At the DFT (PBEsol) level, HfMoN₂ [P6̄m2] shows a density of states within about 0.2 eV of the Fermi level of 0.432 states/eV per atom.
At the hybrid DFT (HSE06) level, a 2D slab of HfSSe shows an electron affinity of 4.78 eV.
At the SevenNet-l3i5 (machine-learned potential) level, CoNiIn [P3m1] (under biaxial strain of +3% in the (0001) plane, other dimensions fixed) shows an energy relative to the unstrained cell of 23.27 meV/atom and a mean in-plane stress, positive in tension of 8.272 GPa.
According to DFT (r2SCAN), c-HfO₂ has a density of 10.96 g/cm³, a mean distance to the nearest neighbour of 2.180 Å, a lattice constant a of 5.034 Å and a mean distance from the Hf site to its 8 nearest neighbours of 2.180 Å. Measurements on it find a density of 10.3 g/cm³ (fluorite, high-temperature phase) and a = 5.08 Å (cubic fluorite).
According to DFT (r2SCAN), KScHf₂O₆ [Amm2] has an energy of formation of -3.45 eV per atom.
At the HSE06@PBE level, GeSi₂N₄ [Pm] (under uniaxial strain of -0.8% in the [001] direction) shows a computed smallest direct gap of 5.419 eV.
According to DFT (PBE), HfGeO₄ [P4̄m2] (at 5 GPa) has a volume of 10.5 Å³ per atom. Experimentally, HfGeO4 (I41/a) at ambient pressure has a volume of 10.34 Å³/atom (diffraction).
At the DFT-LDA level, ScNbSe₄ [P6̄m2] (under biaxial strain of +2.4% in the (0001) plane, other dimensions fixed) shows a computed band gap of 0.00 eV.
At the DFT (PBE) level, FeCoMn₂ [F4̄3m] shows a density of 8.172 g/cm³, a mean distance to the nearest neighbour of 2.457 Å, a lattice constant a of 5.673 Å and a mean distance from the Mn site to its 8 nearest neighbours of 2.457 Å.
At the PBE0@PBE level, a 2D slab of GeSb₂Se₄ shows a computed band gap of 0.96 eV.
According to DFT (r2SCAN), InBP₂ [P6̄m2] (remark: doubtful) has a density of states within about 0.2 eV of the Fermi level of 0.171 states/eV per atom.
According to DFT (PBE), Nb₂TaMoP₄ [P6̄m2] has a density of states within about 0.4 eV of the Fermi level of 0.343 states/eV per atom.